{"formula": "GaMn₆Sn₅Zr", "sg": "P6̄m2", "case": "fixed ZrMn₆GaPb₅ cell", "xc": "PBEsol", "aggregate shear-wave velocity V_S [km s⁻¹]": 2.856, "θ_D^el [K]": 362.1}
{"formula": "Al₅As₆In₂Sb", "sg": "R3m", "xc": "r2SCAN", "V/N [Å³/atom]": 25.2}
{"formula": "cubic Laves phase HfW₂", "xc": "r2SCAN+rVV10", "electronic DOS in a window of about ±0.2 eV centered on the Fermi energy [states/eV per atom]": 0.365}
{"formula": "NbAs2", "sg": "C2/m", "case": "-1% biaxial strain in the (100) plane", "xc": "HSE06", "calculated energy gap [eV]": 0.00, "experiment": "unstrained NbAs2 (C2/m): band gap = 0 eV (a metal, no gap)"}